Calculated properties

When the orthorhombic PbBa (010) surface (No. 63) (6.5 Å film) is calculated with PW91, the N(E) within ~0.2 eV of E$_{F}$ is 0.282 states/eV per atom.
When $\mathrm{Te_{I}}$ (4-fold site) in orthorhombic caesium triiodide (No. 62) (4.17% Te) is calculated with HSEsol, the calculated maximum gap around the Fermi energy is 1.134 eV, the calculated energy of the lowest unoccupied state relative to the highest occupied state is 1.060 eV, the total magnetic moment per cell is 1 Bohr magnetons and the maximum site-projected spin moment is 0.248 Bohr magnetons. In experiments on undoped CsI3 (Pnma), the band gap is 1.79 eV (single crystal).
We ran DFT-PBEsol on the rock salt scandium mononitride (001) surface (No. 225) (4.5 Å film) (remark: doubtful: it includes the strain energy of another functional's geometry) and found that its specific surface energy is 1.4 J m⁻².
We ran DFT-PBE on monoclinic molybdenum tetraphosphide (No. 15) and found that its a-axis length is 5.342 Å, its length of lattice vector b is 11.22 Å, its lattice parameter c is 5.860 Å, its crystal density is 4.444 g/cc, its nearest-neighbor distance averaged over all atoms is 2.255 Å and its conventional unit cell angle β is 110.7 deg. When it is measured, a = 5.313, b = 11.159, c = 5.834 Å (single crystal, 293 K, single-crystal XRD, on the paper's own axes).
We ran DFT-PBEsol on rock salt caesium chloride (No. 225) and found that its a-axis length is 6.891 Å, its crystal density is 3.417 g/cc, its nearest-neighbor distance averaged over all atoms is 3.446 Å and its average distance between Cs and its 6 nearest neighbours is 3.446 Å. Experimentally, it has a = 6.94 Å (β, NaCl type) and a density of 3.23 g/cm³ (halite type, high-temperature phase).
When the orthorhombic AlGa$_{4}$PAs$_{4}$ (100) surface (No. 44) (6.0 Å film) is calculated with DFT-r2SCAN, the conduction band minimum below the vacuum level is 4.8 eV.
We ran DFT (LDA) on a 2D slab of Sn$_{2}$SeS$_{3}$ and found that its conduction band minimum below the vacuum level is 5.5 eV.
We ran DFT-PBE on the orthorhombic tantalum(V) oxide (010) surface (No. 65) (6.6 Å film) and found that its conduction band minimum below the vacuum level is 3.7 eV. In the lab, Ta2O5 (phase not stated) shows an electron affinity of 3.3 eV.
We ran DFT-PBE on the rhombohedral TaGe$_{2}$Sb (11$\bar{2}$0) surface (No. 160) (7.3 Å film) and found that its N(E) within ~0.2 eV of E$_{F}$ is 0.426 states/eV per atom.
We ran DFT-PBE on the (110) surface of YCu (Pm-3m) (7.3 Å film) (remark: doubtful: it includes the strain energy of another functional's geometry) and found that its specific surface energy is 1.1 J m⁻².
When trigonal AlIn$_{2}$P$_{3}$ (No. 156) is calculated with DFT-PBEsol, the a-axis length is 4.058 Å, the lattice parameter c is 9.949 Å, the crystal density is 4.090 g/cc, the nearest-neighbor distance averaged over all atoms is 2.449 Å and the shortest interatomic distance d$_{min}$ is 2.356 Å.
We ran MS2 on a sheet of TiSe2 and found that its work function Φ is 5.4 eV.
We ran DFT-PBE on orthorhombic TiZr$_{2}$HfO$_{8}$ (No. 35) and found that its V/N is 12 Å3/atom.
When trigonal Mo$_{3}$WTa$_{2}$C$_{3}$N$_{3}$ (No. 157) is calculated with DFT-r2SCAN, the V/N is 10 Å3/atom.
We ran DFT-PBEsol on the trigonal AlGa$_{2}$P$_{2}$As (11$\bar{2}$0) surface (No. 156) (3.9 Å film) and found that its conduction band minimum below the vacuum level is 3.8 eV.
When orthorhombic Zr$_{2}$HfCN$_{2}$ (No. 44) is calculated with DFT-PBE, the N(E) within ~0.2 eV of E$_{F}$ is 0.273 states/eV per atom.
When a neutral Si vacancy (site 4 of 4) in SnSi4C5 (P3m1) (30-atom cell) is calculated with DFT-PBE, the average nearest-neighbor outward relaxation at the defect site is 0.263 Å and the largest atomic shift in the host crystal is 0.293 Å.
When monoclinic Bi$_{4}$PO$_{4}$Cl (No. 12) is calculated with HSE06@PBE, the calculated band gap is 1.0 eV.
When neutral $\mathrm{Vac_{Pt}}$ (next to 1 Ge, 6 Pt and 3 Si) in monoclinic Pt$_{8}$GeSi$_{3}$ (No. 10) (24-atom cell, from the pure elements) is calculated with DFT-PBE (remark: doubtful: it includes the strain energy of another functional's geometry), the defect formation enthalpy ΔH$_{f}$ is 1.2 eV.
When the (10$\bar{1}$0) facet of niggliite (SnPt) (3.6 Å film) is calculated with DFT-r2SCAN, the N(E) within ~0.2 eV of E$_{F}$ is 0.502 states/eV per atom.
We ran DFT-PBE on a (10-10) film of InP (about 10 Å thick, with Sb for the outermost P) and found that its calculated band gap is 0.0 eV.
When rhombohedral Ga$_{2}$InAlO$_{6}$ (No. 146) is calculated with HSE06+D3(BJ), the calculated maximum gap around the Fermi energy is 4.462 eV and the calculated energy of the lowest unoccupied state relative to the highest occupied state is 4.462 eV.
We ran DFT-PBEsol on monoclinic Nb$_{2}$Mn$_{2}$O$_{7}$ (No. 12) (remark: not the ground state) and found that its effective mass of electrons is 1.47 m_0.
When neutral $\mathrm{Vac_{Ge}}$ (site 3 of 4) in trigonal Sn$_{3}$SiGe$_{4}$ (No. 156) (32-atom cell, from the pure elements) is calculated with PBE+D3(BJ) (remark: doubtful: it includes the strain energy of another functional's geometry), the defect formation enthalpy ΔH$_{f}$ is 1.1 eV.